PBEsol run on Au2GeS3 (Cc) finished: mean atomic volume = 21 Å³ per atom
MACE-MPA-0 (machine-learned potential) run on zinc silicon nitride (P-6m2) finished: mean atomic volume = 10 Å³ per atom
PBE run on tellurium-I, +1% biaxial strain in the (0001) plane finished: mean atomic volume = 35 Å³ per atom [measured: unstrained Te (P3221): volume = 33.77 Å³/atom (diffraction)]
MACE-MPA-0 (machine-learned potential) run on Yb3YNi4Sb4 (P-43m), at 12 GPa finished: mean atomic volume = 19 Å³ per atom
PET-OMat-S (machine-learned potential) run on SnGeSi2N4 (I-4) finished: mean atomic volume = 13 Å³ per atom
SevenNet-l3i5 (machine-learned potential) run on ordered Hg0.8Cd0.2Se0.2Te0.8 (I-4) finished: mean atomic volume = 36 Å³ per atom
PBEsol run on alpha-germanium nitride, +2% biaxial strain in the (10-10) plane finished: mean atomic volume = 13 Å³ per atom
PBE run on Rb2FBr (P4/mbm), at 2 GPa finished: mean atomic volume = 29 Å³ per atom
PET-MAD-S 1.6 (machine-learned potential) run on MgCu2TiTe4 (I-4) finished: mean atomic volume = 29 Å³ per atom
rev-vdW-DF2 run on 2H-molybdenum ditelluride (P6_3/mmc), at 1 GPa finished: mean atomic volume = 25 Å³ per atom [measured: MoTe2 (P63/mmc) at ambient pressure: volume = 24.96 Å³/atom (diffraction)]
r2SCAN run on B2 cobalt monosilicide, at 1.5 GPa finished: mean atomic volume = 10 Å³ per atom
PBEsol run on tetragonal barium titanate finished: mean atomic volume = 13 Å³ per atom [measured: volume = 12.86 Å³/atom (diffraction)]